Simulation summary

Calculations on tetragonal CdFe₄P₄S (space group I4/mmm) with PW91 yield a DOS near EF (about ±0.2 eV) of 0.727 states/eV per atom, a spin polarisation near the Fermi level of -14.37 % and a maximum spin magnetic moment on a single atom of 1.075 Bohr magnetons.

With PET-OMAD-S+D3(BJ) (machine-learned potential), we obtain for cubic NaTl₃Li₄S₄ (sodium thallium lithium sulfide) (space group P4̄3m) (remark: without LO-TO splitting) a top zone-centre optical mode of 256 1/cm.

Calculations on zinc-blende SiGe (space group F4̄3m) ((001) in-plane biaxial strain of +0.5%) with DFT (PBEsol) yield a strain energy Es of 0.484 meV/atom and a mean in-plane stress (negative in compression) of 0.776 GPa.

Calculations on a sheet of CdSn₃O₄ (cadmium tin oxide) (uniaxial strain εyy = +2%, y in-plane and ⊥ shortest lattice vector) with GLLB-SC yield a calculated energy band gap of 3.59 eV.

With r2SCAN meta-GGA, we obtain for B1 KI a cell volume per atom of 44.6 Å3/atom. Experimentally, it has a volume of 43.78 Å³/atom (diffraction).

Calculations on CdZnTe2 (space group R3m) (-1% biaxial strain in the (0001) plane) with DFT-LDA yield a cell volume per atom of 30.0 Å3/atom.

With PBE+D3(BJ), we obtain for monoclinic Mo₄S₃Te₅ (space group Pm) ((001) in-plane biaxial strain of +1.5%) a cell volume per atom of 22.3 Å3/atom.

Calculations on tetragonal HfCrN₂ (hafnium chromium nitride) (space group P4/mmm) with PET-OMat-S (machine-learned potential) yield a cell volume per atom of 10.6 Å3/atom.

Calculations on monoclinic Pb₂MoO₅ (lead molybdenum oxide) (space group C2/m) with DFT (PBEsol) yield a lowest ω_opt(Γ) (< 0 if imaginary) of 27.25 1/cm, an average high-frequency dielectric constant of 4.774 and an isotropically averaged refractive index n(λ → ∞) of 2.185. Experiment gives it a refractive index of 2.226 (mean index).

With DFT (PBEsol), we obtain for a sheet of MoTe₂ (molybdenum telluride) (uniaxial strain εyy = +3%, y in-plane and ⊥ shortest lattice vector) an ionization potential of 4.94 eV.

With DFT (PBEsol), we obtain for a sheet of HfSnTe₄ (hafnium tin telluride) (remark: doubtful) an E_vac − EF of 5.22 eV.

With LAK, we obtain for a sheet of Pb₃GeSe₄ (remark: doubtful) an ionization potential of 3.92 eV.

With r2SCAN meta-GGA, we obtain for tetragonal Cs₂CuCrF₆ (cesium copper chromium fluoride) (space group I4/mmm) a magnetization M of 0.00 Bohr magnetons per atom.

Calculations on Sn2Si (space group Imma) (+0.5% uniaxial strain along [010]) with r2SCAN meta-GGA yield a unit-cell edge length a of 4.332 Å, a length of lattice vector b of 4.402 Å, a c of 18.69 Å, a density of 4.948 g/cm3, an average nearest-neighbour interatomic distance of 2.637 Å and a shortest Sn–X distance (X in the first shell) of 2.638 Å.

Calculations on WZ AlAs (uniaxially strained by +0.75% along [11̄00]) with GFN1-xTB (tight binding) yield a cell volume per atom of 21.8 Å3/atom. In experiments on unstrained AlAs (F-43m), the volume is 22.67 Å³/atom (diffraction).

Calculations on ZnGe2O5 (space group P-1) with DFT (PBEsol) yield a calculated energy band gap of 2.03 eV.

Calculations on cubic NbV₃C₄ (niobium vanadium carbide) (space group Pm3̄m) with PET-OMat-S (machine-learned potential) (remark: without LO-TO splitting) yield a top zone-centre optical mode of 719 1/cm.

Calculations on monoclinic CaMgCl₄ (calcium magnesium chloride) (space group C2/m) (uniaxially strained by +1% along [010]) with r²SCAN0 yield a calculated minimum direct energy gap of 7.575 eV.

Calculations on hexagonal GeSiO₄ (space group P6₃mc) with DFT-LDA yield an electron band mass of 0.51 mₑ.

Calculations on orthorhombic SrSi₆N₈ (space group Imm2) with r2SCAN meta-GGA yield a unit-cell edge length a of 7.878 Å, a length of lattice vector b of 9.284 Å, a c of 4.812 Å, a density of 3.474 g/cm3, an average nearest-neighbour interatomic distance of 1.776 Å and a shortest Si–X distance (X in the first shell) of 1.672 Å. Experiment gives SrSi6N8 (Imm2) a = 7.855, b = 9.26, c = 4.801 Å (diffraction, on the paper's own axes).

With DFT (PBEsol), we obtain for orthorhombic CuInPI (space group I2₁2₁2₁) ((100) in-plane biaxial strain of +1.5%) a calculated energy band gap of 0.20 eV.

Calculations on trigonal PbGe₂C (space group P3m1) ((0001) in-plane biaxial strain of -2%) with optB88-vdW yield a calculated energy band gap of 0.00 eV.

With DFT (PBE), we obtain for MnS (space group R-3m) (on the lattice of MnSe) a magnetization M of 0.00 Bohr magnetons per atom.

Calculations on trigonal Mg₃Zn₃S₅Se (space group P3m1) with revPBE yield a calculated minimum direct energy gap of 2.237 eV.